Cs2HgIBr3 (P2_1/m) was studied in HSEsol, where its average volume per atom equals 42.7 A^3/atom.
Within r²SCAN, La2AlTe (Cmcm) is found to have a formation energy from the elements of -1.13 eV/atom.
Within HSE06, Rb2Sr(SeO3)2 (R-3m) is found to have a calculated min. direct gap of 5.77 eV and a calculated SOC-corrected band gap of 5.70 eV.
ZnGa2GeN4 (I-42m) was studied in HSE06, where its calculated min. direct gap equals 3.00 eV, its calculated SOC-corrected band gap equals 3.00 eV, its mass per unit volume equals 6.10 g/cc and its decomposition energy (negative if stable) equals 9 meV atom⁻¹. In experiments on ZnGa2GeN4 (alloy, P63mc), the band gap is 3.02 eV.
Within r²SCAN, chalcopyrite AgGaS2 (I-42d) is found to have a rigidity modulus of 20 GPa and a Young's modulus E of 55 GPa. In experiments on it, the shear modulus is 19 GPa and the Young's modulus is 52 GPa.
Within r²SCAN, K4(CO3)2·3H2O (C2/c) is found to have a formation energy from the elements of -1.56 eV/atom.
Within r²SCAN, Sr3Ga2O6 (I4/mmm) is found to have an elongation of the equilibrium crystal shape of 1, a Wulff shape flatness of 1.16, a Wulff area ratio A_{hkl}/A_total for the dominant form of 36 %, a weighted surface energy of the Wulff shape of 0.91 J/m^2, an energy of formation for a particle 5 nanometres in size of -2.548 eV/atom and a particle sphericity from the Wulff construction of 0.915.
Within r²SCAN, a (10-12)-oriented PaPt2Al surface (P6_3/mmc) is found to have a work function of 3.67 eV.
orthorhombic BiCrO3 was studied in r²SCAN, where its max. atomic moment equals 2.38 μ_B, its spontaneous magnetization equals 0.00 T and its energy gain of the FM state over the most stable alternative spin configuration equals -39 meV per magnetic atom. In experiments on BiCrO3 (C2/c), the saturation moment per atom is 0.01 μB (in a saturating field, approximate weak net moment of antiferromagnet, below 120 K). In experiments on BiCrO3 (C2/c), the ordered moment is 2.55 μB (for Cr, by neutron diffraction).
NbRuB (Pmma) was studied in r²SCAN, where its magnetic moment equals 0.00 Bohr magnetons per atom.
wurtz-stannite Ag2CdSiS4 was studied in r2SCAN+rVV10, where its magnetic moment equals 0.00 Bohr magnetons per atom.
Within r2SCAN+rVV10, Hf2Se3 (Cc) is found to have a formation energy from the elements of -1.46 eV/atom.
Ti8C2N3 (C2/m) was studied in r²SCAN, where its rigidity modulus equals 111 GPa and its Young's modulus E equals 279 GPa.
Within HSE06 with spin-orbit coupling where it matters, at 300 K, scheelite-type ZrGeO4 is found to have an n-type DOS effective mass md* at the HSE06 level of 3.51 m₀.
ScTi (P-6m2) (NSP calculation) was studied in r2SCAN+rVV10, where its average volume per atom equals 20.4 A^3/atom.
Within r²SCAN, RhPt (R-3m) is found to have a magnetic moment of 0.00 Bohr magnetons per atom.
ζ′-Ag2Ga was studied in r²SCAN, where its average volume per atom equals 16.8 A^3/atom.
a (10-14)-oriented Pr2Rh3Ge surface (R-3m) was studied in r²SCAN, where its work function equals 3.09 eV.
BaCuSiTe3 (Pc) was studied in r2SCAN+rVV10, where its formation energy from the elements equals -0.79 eV/atom.
a (10-10)-oriented 2H-BaNiO3 surface was studied in PET-MAD, on structures that it relaxed and DFT didn't (remark: on (10−10), O next to Ba, H to O), where its H2O dissociation barrier from the adsorbed state, with energies and relaxed structures from a machine-learned interatomic potential equals 0.77 eV, its transition-state energy for H2O dissociation (MLIP energies and geometries) equals -0.23 eV and its H2O dissociation final-state energy EFS (adjacent fragments, ML potential energies and geometries) equals -0.27 eV.
Within r²SCAN, Ir2Zn5 (C2/c) is found to have an elongation of the equilibrium crystal shape of 1, a Wulff shape flatness of 1.11, a Wulff area ratio A_{hkl}/A_total for the dominant form of 25 %, a weighted surface energy of the Wulff shape of 1.42 J/m^2, an energy of formation for a particle 5 nanometres in size of -0.082 eV/atom and a particle sphericity from the Wulff construction of 0.94.
a (2 1 0)-oriented HfWSi surface (Pnma) was studied in r²SCAN, where its work function equals 4.49 eV.
Mg2ScSbO6 (R3) was studied in evGW0, where its calculated bandgap equals 6.85 eV.
a (1 3 1)-oriented LiSc2O3 surface (C2/m) was studied in r²SCAN (remark: on (131), with the saddle 0.05 eV below the gas), where its r2SCAN E_act for surface dissociation of H2 (gas-phase initial state) equals 0 eV.
Cu2Sb-type MnAlGe (P4/nmm) was studied in r²SCAN, where its RMS Fermi velocity vF,rms equals 4.85 10⁵ m/s, its a-axis plasma energy ħω_p equals 3.54 eV, its b-axis plasma frequency equals 3.54 eV and its unscreened plasma frequency along c equals 3.65 eV.
K7Au3O2 (I4/mmm) was studied in r²SCAN, where its bulk modulus K equals 18 GPa.
Within r²SCAN, RbIn3O5 (Pnma) is found to have a magnetic moment of 0.00 Bohr magnetons per atom.
Within r²SCAN, Ca2InPN4 (I-4) is found to have a formation energy from the elements of -0.90 eV/atom.
Within r²SCAN, NaZn12 (I4/mmm) is found to have a magnetic moment of 0.00 Bohr magnetons per atom.
Within r2SCAN+U, YFeW2O8 (P-1) is found to have a max. atomic moment of 3.34 μ_B, a spontaneous magnetization of 0.00 T and an energy gain of the FM state over the most stable alternative spin configuration of -46 meV per magnetic atom.
testibiopalladite (PdSbTe) was studied in r²SCAN, where its bulk modulus K equals 85 GPa.
Lu7Ru2Te2 (Imm2) was studied in r²SCAN, where its mass per unit volume equals 10.24 g/cc, its decomposition energy (negative if stable) equals -18 meV atom⁻¹, its cohesive energy Ec equals 5.08 eV/atom and its density of states at the Fermi level equals 0.47 per eV per atom.